According to DFT-LDA, tetragonal MoNi (P4/mmm) (under biaxial strain of +1.6% in the (001) plane) (remark: without LO-TO splitting) has a highest-frequency Γ mode without LO–TO splitting of 237 cm^-1.

At the r2SCAN meta-GGA level, B2 ruthenium monosilicide (remark: without LO-TO splitting) shows a highest-frequency Γ mode without LO–TO splitting of 232 cm^-1.

At the DFT (PBEsol) level, Ti2SiGe (P-6m2) (-2.4% biaxial strain in the (0001) plane, other dimensions held) (remark: without LO-TO splitting) shows a highest-frequency Γ mode without LO–TO splitting of 438 cm^-1.

At the DFT-LDA level, marcasite FeS2 (Pnnm) (-1% biaxial strain in the (001) plane) (remark: without LO-TO splitting) shows a highest-frequency Γ mode without LO–TO splitting of 507 cm^-1. As measured, unstrained FeS2 (Pnnm) has a highest zone-centre phonon of 455 cm⁻¹ (Raman scattering).

At the MACE-MPA-0 (machine-learned potential) level, In2Ga3P5 (R3m) (remark: without LO-TO splitting) shows a highest-frequency Γ mode without LO–TO splitting of 355 cm^-1.

According to MACE-MPA-0 (machine-learned potential), Cs2AuBiI6 (P4/mmm) (remark: without LO-TO splitting) has a highest-frequency Γ mode without LO–TO splitting of 109 cm^-1.

According to MACE-MPA-0 (machine-learned potential), monoclinic Pd₂Ni₂GeSi₃ (Pm) (remark: without LO-TO splitting) has a highest-frequency Γ mode without LO–TO splitting of 361 cm^-1.

According to DFT (PBE), an ultrathin sheet of HfSeTe (+3% in-plane biaxial strain) (remark: without LO-TO splitting) has a highest-frequency Γ mode without LO–TO splitting of 190 cm^-1.

At the DFT (PBE) level, orthorhombic ordered Sn₀.₅Ge₀.₅O₂ (Cmmm) (shear strain of +2.25% between the [010] and [001] directions) (remark: without LO-TO splitting) shows a highest-frequency Γ mode without LO–TO splitting of 744 cm^-1.

According to DFT (PBE), cubic Co₂P (dicobalt phosphide) (Fm3̄m) (cell parameters taken from Ir₂P) (remark: without LO-TO splitting) has a highest-frequency Γ mode without LO–TO splitting of 231 cm^-1.

At the rev-vdW-DF2 level, B1 lanthanum monoselenide (at a pressure of 3 GPa) (remark: without LO-TO splitting) shows a highest-frequency Γ mode without LO–TO splitting of 195 cm^-1.

At the MACE-MPA-0 (machine-learned potential) level, tetragonal LaFeTi₂O₆ (I4̄2m) (remark: without LO-TO splitting) shows a highest-frequency Γ mode without LO–TO splitting of 635 cm^-1.

According to SevenNet-0 (machine-learned potential), brookite titania (under biaxial strain of +3% in the (100) plane) (remark: without LO-TO splitting) has a highest-frequency Γ mode without LO–TO splitting of 781 cm^-1. In experiments on unstrained TiO2 (rutile, P42/mnm), the highest zone-centre phonon is 826 cm⁻¹ (B2g, highest Raman-active mode).

According to DFT (PBE), alpha-Ti (P63/mmc) (+1.5% biaxial strain in the (0001) plane, other dimensions held) (remark: without LO-TO splitting) has a highest-frequency Γ mode without LO–TO splitting of 171 cm^-1.

At the DFT (PBE) level, alpha-caesium chloride (remark: without LO-TO splitting) shows a highest-frequency Γ mode without LO–TO splitting of 74 cm^-1. Measurements on CsCl (Pm-3m) find a highest zone-centre phonon of 101 cm⁻¹ (film, far-infrared transmission).

According to DFT (PBEsol), trigonal Al₂Cu (P3̄m1) (uniaxial strain ε = +1.5% along [11̄00]) (remark: without LO-TO splitting) has a highest-frequency Γ mode without LO–TO splitting of 346 cm^-1.